Computed values

DFT-r2SCAN predicts that the alpha-La2S3(013) surface has a VBM depth below vacuum of 4.82 eV.
r2SCAN+rVV10 gives MgCdGe2As4 (I-4) an average volume per atom of 24.6 Å³/atom.
DFT-r2SCAN gives a copper interstitial in V12Al3C8 (P63/mcm, No. 193) an Eb of one added Cu atom of -2.18 eV, a relaxation volume of one Cu interstitial of 10.5 Å³ and a change in total magnetic moment of the cell on adding one Cu atom of 0.00 μB.
DFT-r2SCAN predicts that RbPaO3 (Pm-3m, No. 221) has a ρ of 7.19 g cm⁻³, an energy relative to the most stable decomposition products of -161 meV atom⁻¹ and a cohesive energy per atom of 6.49 eV/atom.
DFT-r2SCAN predicts that Ca3Sn2O7 (Cmc21, No. 36) has a ρ of 4.99 g cm⁻³, an energy relative to the most stable decomposition products of 25 meV atom⁻¹ and a cohesive energy per atom of 5.31 eV/atom.
DFT-r2SCAN predicts that LaSbO3 (P21/m, No. 11) has an average volume per atom of 16.1 Å³/atom.
HSE06 (on a learned potential's structures, which DFT didn't relax again where its forces were small, with any size correction from that potential's own relaxations, and in HSE06's lattice) gives FeSnSbO6 (P-31c) (remark: here with no correction for the supercell's size) an activation energy for oxygen migration by the vacancy mechanism along the most favourable path, calculated with HSE06 of 1.54 eV.
DFT-r2SCAN gives Zr16Ti16NiGa8C24 (P-6m2) (no spin) a ρ of 5.95 g cm⁻³, a cohesive energy per atom of 6.67 eV/atom and a DOS at the Fermi level of 0.227 per eV per atom.
DFT-r2SCAN gives Ta6NbW3 (P4/mmm, No. 123) a net magnetization of 0.00 μB/atom.
the RPA on the rivals' mixture (on r2SCAN's orbitals) predicts that PtAlO2 (R-3m, No. 166) has an E_RPA(compound) − E_RPA(competing phases) of 24 meV atom⁻¹.
DFT-r2SCAN predicts that NaLaMgTeO6 (P21/m) has a formation energy from the elements of -2.42 eV/atom.
r2SCAN+D4 gives HfGe16Si15S48 (P1, No. 1) a formation energy from the elements of -0.57 eV/atom.
r2SCAN+rVV10 predicts that BaPdGe2 (Cmcm, No. 63) has a bulk elastic modulus of 71 GPa.
r2SCAN+rVV10 gives ScPS4 (P-1) a mh* along the lightest direction of 1.10 m0, a maximum eigenvalue of the hole effective-mass tensor of 2.73 m0, an abs(Ev↑ − Ev↓) of 0.00 eV and a vertical energy spacing from the valence band edge to the next band below of 0.33 eV.
DFT-r2SCAN gives Li2Mg3Si2 (P2/m, No. 10) a theoretical energy gap of 0.31 eV.
DFT-r2SCAN predicts that a dilute Ga solute in UGe2 (Cmmm) has a Ga solution enthalpy of -0.24 eV, a solution energy of Ga referenced to its chemical potential at saturation of 0.30 eV, a misfit volume of Ga of 0.0 Å³ and an excess of the dissolution enthalpy at saturation over its element-referenced value of 0.54 eV.
DFT-r2SCAN gives Sc2W3O12 (Pbcn) an O vacancy formation energy E_vac at the surface of 4.64 eV.
r2SCAN+D4 predicts that Bi2SbTe3 (P-3m1, No. 164) has a net magnetization of 0.00 μB/atom.
DFT-PBEsol predicts that Zr4BN (Imma) has an average volume per atom of 17.1 Å³/atom.
DFT-r2SCAN predicts that the (110) surface of Co2Te3O8 (C2/c) has a specific surface energy of 0.41 J/m2.
DFT-HSE06 gives ordered AgGa0.5Al0.5Se2 (I-4, No. 82) a theoretical energy gap of 1.88 eV.
DFT-r2SCAN gives MnFeB2 (P21/m, No. 11) an average surface energy of the equilibrium crystal shape of 2.421 J/m2, a Wulff area ratio A_{hkl}/A_total for the dominant form of 35 %, an ECS flatness of 1.05, an elongation of the equilibrium crystal shape of 1.09, an equilibrium morphology sphericity of 0.92 and a 5 nm particle formation energy of -0.201 eV/atom.
r2SCAN+rVV10 gives Bi2O2(SO3) (Pc, No. 7) a shear modulus of elasticity of 19 GPa and a modulus of elasticity of 48 GPa.
rev-vdW-DF2 predicts that HgRe2O8 (P-3m1, No. 164) has a ρ of 6.60 g cm⁻³ and an energy relative to the most stable decomposition products of 24 meV atom⁻¹. Experimentally, HgRe2O8 (phase not stated) has a density of 6.95 g/cm³.
DFT-r2SCAN gives a neutral N vacancy in ScZr4N (C2/c) a change in net magnetic moment per vacancy of 0.00 μB.
DFT-r2SCAN predicts that the ZrTi2(10-12) surface (P6/mmm, No. 191) has a work function of 3.66 eV.
DFT-r2SCAN predicts that Ba3PdZn2 (Pnma, No. 62) has a formation energy from the elements of -0.33 eV/atom.
r2SCAN+U+rVV10 gives the α-CuV2O6(101) surface (P-1, No. 2) a specific surface energy of 0.86 J/m2.
DD-r2SCANH with spin-orbit coupling predicts that SrHfO3 (Pnma, No. 62) has a theoretical energy gap of 6.85 eV. When SrHfO3 (Pnma) is measured, the band gap is 6.1 eV (film, spectroscopic ellipsometry).
r2SCAN+rVV10 gives ZnGeSbAs (Cc, No. 9) an average volume per atom of 25.0 Å³/atom.
r2SCAN, against HSE06's band edges gives a sulfur interstitial in ZnCN2 (I-42d, No. 122) a donor depth below Ec of 3.99 eV, an acceptor ionization energy of 2.90 eV and a deepest defect transition level, from the nearer of the VBM and CBM of 2.00 eV.
r2SCANh predicts that ordered BeGe0.5Si0.5P2 (I-4, No. 82) has an average volume per atom of 17.0 Å³/atom.